1. Sn3SiO8 (P2), +3% uniaxial strain along [100]: GGA-PBEsol unit-cell edge length a 4.724 Å, b lattice parameter 5.527 Å, c-axis lattice parameter 5.022 Å, calculated density 6.491 g/cm3, average nearest-neighbor distance ⟨d_NN⟩ 1.905 Å, minimum distance from O to its nearest neighbors 1.793 Å
2. AuMn3La2Si4 (P-4m2, No. 115): DFT-LDA unit-cell edge length a 4.053 Å, c-axis lattice parameter 10.17 Å, calculated density 7.471 g/cm3, average nearest-neighbor distance ⟨d_NN⟩ 2.538 Å
3. Cu2TaZr (P4mm, No. 99), 2 GPa: GGA-PBEsol unit-cell edge length a 4.429 Å, c-axis lattice parameter 9.434 Å, calculated density 10.75 g/cm3, average nearest-neighbor distance ⟨d_NN⟩ 2.677 Å, minimum distance from Zr to its nearest neighbors 2.698 Å, longest Zr bond length in the first coordination shell 3.266 Å
4. TlV3O8 (P21/m): PBE+U unit-cell edge length a 5.170 Å, b lattice parameter 8.780 Å, c-axis lattice parameter 8.224 Å, conventional unit-cell parameter β 101.8 degrees [experimental value: a = 4.97 Å (single crystal, 110 K, single-crystal X-ray diffraction, on the paper's own axes)]
5. TaPbO3 (Pm-3m, No. 221), 20 GPa: GGA-PBE unit-cell edge length a 3.966 Å, calculated density 11.61 g/cm3, average nearest-neighbor distance ⟨d_NN⟩ 2.148 Å
6. Ni2Co3Si10 (Immm, No. 71), +2% equibiaxial strain in (001): r2SCAN meta-GGA unit-cell edge length a 3.839 Å, b lattice parameter 5.434 Å, c-axis lattice parameter 18.57 Å, calculated density 4.929 g/cm3, average nearest-neighbor distance ⟨d_NN⟩ 2.294 Å, minimum distance from Ni to its nearest neighbors 2.328 Å
7. Nb2SnO6 (P-3m1), at 6 GPa: r2SCAN meta-GGA unit-cell edge length a 3.594 Å, c-axis lattice parameter 8.869 Å, calculated density 6.702 g/cm3, average nearest-neighbor distance ⟨d_NN⟩ 2.050 Å, minimum distance from Sn to its nearest neighbors 2.357 Å, longest Sn bond length in the first coordination shell 2.357 Å
8. In4MnEu (Pmma, No. 51): PBE+U unit-cell edge length a 8.691 Å, b lattice parameter 4.435 Å, c-axis lattice parameter 7.791 Å
9. MgBi (P-6m2), -2% biaxial strain in the (0001) plane: GGA-PBEsol unit-cell edge length a 3.574 Å, c-axis lattice parameter 4.736 Å, calculated density 7.394 g/cm3, average nearest-neighbor distance ⟨d_NN⟩ 3.141 Å, minimum distance from Bi to its nearest neighbors 3.141 Å, longest Bi bond length in the first coordination shell 3.141 Å
10. Pb2HfTiO6 (Fm-3m): GGA-PBEsol unit-cell edge length a 8.030 Å, calculated density 9.452 g/cm3, average nearest-neighbor distance ⟨d_NN⟩ 2.141 Å, minimum distance from Ti to its nearest neighbors 1.953 Å, longest Ti bond length in the first coordination shell 1.953 Å
11. MgSn2CdO4 (Pm): DFT-LDA unit-cell edge length a 4.977 Å, b lattice parameter 3.474 Å, c-axis lattice parameter 7.510 Å, calculated density 5.743 g/cm3, average nearest-neighbor distance ⟨d_NN⟩ 2.057 Å, conventional unit-cell parameter β 102.6 degrees
12. Al2In3P5 (R3m, No. 160), ε_[0001] = +1.6%, uniaxial: GGA-PBEsol unit-cell edge length a 4.025 Å, c-axis lattice parameter 50.35 Å, calculated density 3.902 g/cm3, average nearest-neighbor distance ⟨d_NN⟩ 2.453 Å, minimum distance from Al to its nearest neighbors 2.374 Å, longest Al bond length in the first coordination shell 2.439 Å
13. Rh5B4 (P63/mmc, No. 194): GGA-PBEsol unit-cell edge length a 3.314 Å, c-axis lattice parameter 20.09 Å, calculated density 9.697 g/cm3, average nearest-neighbor distance ⟨d_NN⟩ 2.119 Å [experimental value: a = 3.306, c = 20.394 Å (diffraction), density = 9.6 g/cm³ (hexagonal, theoretical density from lattice)]
14. MoTaS4 (P-6m2), at 1 GPa: PBE+D3(BJ) unit-cell edge length a 3.217 Å, c-axis lattice parameter 11.85 Å, calculated density 6.332 g/cm3, average nearest-neighbor distance ⟨d_NN⟩ 2.430 Å, avg. NN distance at the Ta site (6 neighbors) 2.448 Å
15. Ni3Co3Cu2 (R-3m, No. 166), 10 GPa: GGA-PBE unit-cell edge length a 3.931 Å, c-axis lattice parameter 19.19 Å, calculated density 9.310 g/cm3, average nearest-neighbor distance ⟨d_NN⟩ 2.394 Å, minimum distance from Ni to its nearest neighbors 2.387 Å, longest Ni bond length in the first coordination shell 2.410 Å
16. SiO2 (P213, No. 198): GGA-PBEsol unit-cell edge length a 7.156 Å, calculated density 2.179 g/cm3, average nearest-neighbor distance ⟨d_NN⟩ 1.624 Å [experimental value: a = 7.12 Å (high-cristobalite, high-temperature form); SiO2 (hexagonal quartz-like): density = 2.65 g/cm³]
17. Hf2WSiO8 (P3m1, No. 156), 2 GPa: GGA-PBEsol unit-cell edge length a 5.843 Å, c-axis lattice parameter 10.13 Å, calculated density 3.865 g/cm3, average nearest-neighbor distance ⟨d_NN⟩ 1.767 Å, minimum distance from W to its nearest neighbors 1.845 Å, longest W bond length in the first coordination shell 1.865 Å
18. AlCuRbN2 (P-4m2, No. 115), -0.5% equibiaxial strain in (001): GGA-PBE unit-cell edge length a 3.666 Å, c-axis lattice parameter 6.369 Å, calculated density 3.957 g/cm3, average nearest-neighbor distance ⟨d_NN⟩ 2.196 Å, minimum distance from Cu to its nearest neighbors 1.985 Å, longest Cu bond length in the first coordination shell 1.985 Å
19. YHF (F-43m, No. 216), 12 GPa: GGA-PBE unit-cell edge length a 5.234 Å, calculated density 5.044 g/cm3, average nearest-neighbor distance ⟨d_NN⟩ 2.267 Å
20. W3O5Se4 (Amm2, No. 38): rev-vdW-DF2 unit-cell edge length a 3.761 Å, b lattice parameter 7.578 Å, c-axis lattice parameter 18.84 Å, calculated density 5.861 g/cm3, average nearest-neighbor distance ⟨d_NN⟩ 2.030 Å, minimum distance from W to its nearest neighbors 1.741 Å
21. SnSi2C3 (Cm, No. 8), -1.5% equibiaxial strain in (001): GGA-PBE unit-cell edge length a 16.73 Å, b lattice parameter 3.211 Å, c-axis lattice parameter 5.689 Å, calculated density 4.850 g/cm3, average nearest-neighbor distance ⟨d_NN⟩ 1.919 Å, minimum distance from Sn to its nearest neighbors 2.079 Å
22. W4FeNiB4 (C2/m): GGA-PBEsol unit-cell edge length a 8.401 Å, b lattice parameter 3.165 Å, c-axis lattice parameter 8.392 Å, calculated density 14.60 g/cm3, average nearest-neighbor distance ⟨d_NN⟩ 2.089 Å, conventional unit-cell parameter β 114.4 degrees
23. SnTi3S8 (P-4m2, No. 115), 10 GPa: GGA-PBE unit-cell edge length a 4.149 Å, c-axis lattice parameter 12.21 Å, calculated density 4.099 g/cm3, average nearest-neighbor distance ⟨d_NN⟩ 2.392 Å, minimum distance from S to its nearest neighbors 2.340 Å, longest S bond length in the first coordination shell 2.492 Å
24. Fe7Sc4Ge6 (Im-3m, No. 229): GGA-PBE unit-cell edge length a 7.932 Å
25. ScKO2 (P63/mmc), at 1.5 GPa: r2SCAN meta-GGA unit-cell edge length a 3.228 Å, c-axis lattice parameter 13.77 Å, calculated density 3.101 g/cm3, average nearest-neighbor distance ⟨d_NN⟩ 2.204 Å, avg. NN distance at the Sc site (6 neighbors) 2.144 Å [experimental value: ScKO2 (α-NaFeO2 type, R-3m) at ambient pressure: density = 3.46 g/cm³ (powder)]
26. Ge4S2SeTe (Pm), +3% biaxial strain in the (001) plane: rev-vdW-DF2 unit-cell edge length a 4.594 Å, b lattice parameter 3.990 Å, c-axis lattice parameter 10.72 Å, calculated density 4.744 g/cm3, average nearest-neighbor distance ⟨d_NN⟩ 2.516 Å, minimum distance from S to its nearest neighbors 2.417 Å
27. nitratine (NaNO3) (R-3c, No. 167), -1.5% equibiaxial strain in (11-20): GGA-PBE unit-cell edge length a 5.118 Å, c-axis lattice parameter 16.78 Å, calculated density 2.197 g/cm3, average nearest-neighbor distance ⟨d_NN⟩ 1.494 Å, minimum distance from N to its nearest neighbors 1.267 Å, longest N bond length in the first coordination shell 1.267 Å [experimental value: unstrained NaNO3 (R-3c): density = 2.257 g/cm³ (given as specific gravity); unstrained NaNO3 (calcite type, R-3c): a = 5.07, c = 16.81 Å (single crystal, Laue X-ray diffraction)]
28. NbTiSr2O6 (P4/mmm, No. 123): r2SCAN meta-GGA unit-cell edge length a 3.982 Å, c-axis lattice parameter 7.954 Å, calculated density 5.425 g/cm3, average nearest-neighbor distance ⟨d_NN⟩ 2.135 Å, minimum distance from Ti to its nearest neighbors 1.977 Å, longest Ti bond length in the first coordination shell 1.991 Å
29. Fe4TaNd (P-3m1, No. 164): GGA-PBE unit-cell edge length a 4.986 Å, c-axis lattice parameter 8.389 Å
30. Ti2ZrN3 (Immm, No. 71): r2SCAN meta-GGA unit-cell edge length a 3.088 Å, b lattice parameter 4.383 Å, c-axis lattice parameter 9.275 Å, calculated density 6.059 g/cm3, average nearest-neighbor distance ⟨d_NN⟩ 2.136 Å, minimum distance from N to its nearest neighbors 2.108 Å
31. MoWO6 (P4cc, No. 103), ε_[001] = -1.5%, uniaxial: GGA-PBEsol unit-cell edge length a 5.225 Å, c-axis lattice parameter 7.814 Å, calculated density 5.850 g/cm3, average nearest-neighbor distance ⟨d_NN⟩ 1.821 Å, minimum distance from W to its nearest neighbors 1.773 Å, longest W bond length in the first coordination shell 1.903 Å
32. Ti3Hf2N5 (R-3m, No. 166), ε_[0001] = +0.8%, uniaxial: GGA-PBEsol unit-cell edge length a 3.059 Å, c-axis lattice parameter 37.67 Å, calculated density 9.309 g/cm3, average nearest-neighbor distance ⟨d_NN⟩ 2.159 Å, minimum distance from Hf to its nearest neighbors 2.205 Å, longest Hf bond length in the first coordination shell 2.224 Å